First-principles data

At the vdW-DF-C09 level, LiVRhTl [#216] (in the unit cell of LiTaRhTl) shows a stiffness matrix element C44 of 15.16 GPa, an isotropic Poisson ratio (VRH) of 0.419, a polycrystalline longitudinal sound velocity of 3.672 km s⁻¹, a transverse sound velocity v_t of the polycrystalline aggregate of 1.373 km s⁻¹ and a Debye temperature Θ_D from the average sound velocity of 184.4 K. At the MACE-MPA-0 (machine-learned potential) level, ScNb3C2P2 [P3m1] shows a stiffness matrix element C44 of 133.7 GPa, an isotropic Poisson ratio (VRH) of 0.266, a polycrystalline longitudinal sound velocity of 7.554 km s⁻¹, a transverse sound velocity v_t of the polycrystalline aggregate of 4.265 km s⁻¹ and a Debye temperature Θ_D from the average sound velocity of 586.6 K. At the PET-OMat-S (machine-learned potential) level, Fe3Al3Si [R-3m] shows a stiffness matrix element C44 of 90.97 GPa, an isotropic Poisson ratio (VRH) of 0.251, a polycrystalline longitudinal sound velocity of 7.660 km s⁻¹, a transverse sound velocity v_t of the polycrystalline aggregate of 4.416 km s⁻¹ and a Debye temperature Θ_D from the average sound velocity of 626.4 K. At the MACE-MPA-0 (machine-learned potential) level, Fe4Co5 [#139] shows a stiffness matrix element C44 of 132.5 GPa, an isotropic Poisson ratio (VRH) of 0.316, a polycrystalline longitudinal sound velocity of 6.280 km s⁻¹, a transverse sound velocity v_t of the polycrystalline aggregate of 3.258 km s⁻¹ and a Debye temperature Θ_D from the average sound velocity of 479.4 K. At the r²SCAN level, Ga6As5Sb [P3m1] (on the lattice of Al6As5Sb) shows a stiffness matrix element C44 of 38.94 GPa, an isotropic Poisson ratio (VRH) of 0.228, a polycrystalline longitudinal sound velocity of 4.794 km s⁻¹, a transverse sound velocity v_t of the polycrystalline aggregate of 2.844 km s⁻¹ and a Debye temperature Θ_D from the average sound velocity of 325.5 K. At the GGA-PBEsol level, TiGeSe [#129] shows a stiffness matrix element C44 of 80.16 GPa, an isotropic Poisson ratio (VRH) of 0.217, a polycrystalline longitudinal sound velocity of 5.858 km s⁻¹, a transverse sound velocity v_t of the polycrystalline aggregate of 3.522 km s⁻¹ and a Debye temperature Θ_D from the average sound velocity of 454.9 K. At the PET-OMat-S (machine-learned potential) level, hexagonal FeGe [#191] shows a stiffness matrix element C44 of 69.95 GPa, an isotropic Poisson ratio (VRH) of 0.260, a polycrystalline longitudinal sound velocity of 5.705 km s⁻¹, a transverse sound velocity v_t of the polycrystalline aggregate of 3.250 km s⁻¹ and a Debye temperature Θ_D from the average sound velocity of 442.0 K. Measurements on FeGe (cubic B20, P213) find a Debye temperature of 390 K (single crystal, calorimetric, low-temperature specific heat). According to PET-OMat-S (machine-learned potential), Cd2RhAl3 [#166] (at a pressure of 10 GPa) has a stiffness matrix element C44 of 59.50 GPa, an isotropic Poisson ratio (VRH) of 0.332, a polycrystalline longitudinal sound velocity of 5.412 km s⁻¹, a transverse sound velocity v_t of the polycrystalline aggregate of 2.716 km s⁻¹ and a Debye temperature Θ_D from the average sound velocity of 360.1 K. At the MACE-MPA-0 (machine-learned potential) level, MgCo2B2 [I4/mmm] shows a stiffness matrix element C44 of 96.96 GPa, an isotropic Poisson ratio (VRH) of 0.248, a polycrystalline longitudinal sound velocity of 7.311 km s⁻¹, a transverse sound velocity v_t of the polycrystalline aggregate of 4.232 km s⁻¹ and a Debye temperature Θ_D from the average sound velocity of 655.4 K. At the PET-OMat-S (machine-learned potential) level, AlB6N7 [#146] shows a stiffness matrix element C44 of 17.46 GPa and an isotropic Poisson ratio (VRH) of 0.251. At the PET-OMat-S (machine-learned potential) level, RuIr2Si2 [P-3m1] shows a stiffness matrix element C44 of 105.0 GPa, an isotropic Poisson ratio (VRH) of 0.335, a polycrystalline longitudinal sound velocity of 5.176 km s⁻¹, a transverse sound velocity v_t of the polycrystalline aggregate of 2.577 km s⁻¹ and a Debye temperature Θ_D from the average sound velocity of 354.6 K. At the PET-OMat-S (machine-learned potential) level, Ti4Mo5Al [#123] shows a stiffness matrix element C44 of 14.23 GPa, an isotropic Poisson ratio (VRH) of 0.422, a polycrystalline longitudinal sound velocity of 5.216 km s⁻¹, a transverse sound velocity v_t of the polycrystalline aggregate of 1.917 km s⁻¹ and a Debye temperature Θ_D from the average sound velocity of 258.2 K.